Q: What does DFT-PBEsol give for orthorhombic BeCu2GeS4 [Fmm2, #42] (remark: doubtful: it relaxed to a cell whose proportions differ from the given one's by over 8%)?
A: The onset of strong absorption (10 per μm) is 1.878 eV, the reflectance at 589 nm is 26.90 %, the refractive index at 589 nm is 3.054, the extinction coefficient at 589 nm is 0.525, the refractive index at 193 nm is 2.535 and the extinction coefficient at 193 nm is 1.775.

Q: What does MACE-MPA-0 (machine-learned potential) give for Nb2Ni2Zn3 [C2/m]?
A: The energy of formation is -0.16 eV/atom.

Task: estimate the RPA@r2SCAN result for rhombohedral Ti7Mo6 [R-3m, #166].
Answer: energy of formation 0.04 eV/atom

Task: estimate the DFT-PBEsol result for YLuBi [P4/nmm].
Answer: density of states within about 0.2 eV of the Fermi level 0.771 states/eV per atom

Task: estimate the DFT-HSE06 result for trigonal PbBeZn2S4 [P3m1, #156] (in the PbBeZn2Se4 lattice).
Answer: mean distance to the nearest neighbour 2.396 Å and mean distance from the S site to its first shell of neighbours 2.399 Å

Task: estimate the DFT-r2SCAN result for Au3TaTe4 [P-42m] (+1% biaxial strain in the (001) plane).
Answer: lattice constant a 6.228 Å, lattice constant c 6.031 Å, density 9.103 g/cm³, mean distance to the nearest neighbour 2.720 Å, shortest distance from Ta to its first shell of neighbours 2.656 Å and longest distance from Ta to its first shell of neighbours 3.015 Å

Q: What does DFT-HSE06 give for hexagonal CaPdO3 [P63mc, #186] (remark: doubtful)?
A: The mean electron mass is 2.89 m_e.

Q: What does rVV10 give for monoclinic CoPtSe4 [C2/m, #12]?
A: The energy of formation is -0.31 eV/atom.

Q: What does DFT-PBEsol give for orthorhombic Pd3Ni4 [Imm2, #44] (FM state)?
A: The lattice constant a is 2.637 Å, the lattice constant b is 3.522 Å, the lattice constant c is 18.59 Å, the density is 10.65 g/cm³ and the mean distance to the nearest neighbour is 2.494 Å.

Task: estimate the MACE-MPA-0 (machine-learned potential) result for tetragonal Sc3CoPt2 [P4/mmm, #123].
Answer: bulk modulus 132 GPa

Q: What does optB86b-vdW give for Mg4LaIn3 [P4/mmm]?
A: The volume is 26.0 Å³/atom.

Q: What does CHGNet 0.3.0 (machine-learned potential) give for rhombohedral YGa3B4O12 [R32, #155] (under 16 GPa pressure)?
A: The volume is 9.1 Å³/atom.

Q: What does DFT-r2SCAN give for trigonal Mg2Cu [P-3m1, #164]?
A: The volume is 18.3 Å³/atom.
Experimentally, Mg2Cu (Fddd) has a volume of 18.22 Å³/atom (diffraction).

Task: estimate the DFT-HSE06 result for rhombohedral CuGaSi2O6 [R3, #146] (under 5 GPa pressure).
Answer: mean electron mass 0.38 m_e

Q: What does GFN1-xTB (tight binding) give for orthorhombic AlB7N8 [Imm2, #44] (remark: doubtful: it relaxed to a cell whose proportions differ from the given one's by over 8%)?
A: The calculated smallest direct gap is 0.949 eV.

Q: What does vdW-DF2 give for tetragonal PdAgSb4 [P4/mmm, #123]?
A: The density of states within about 0.2 eV of the Fermi level is 0.406 states/eV per atom.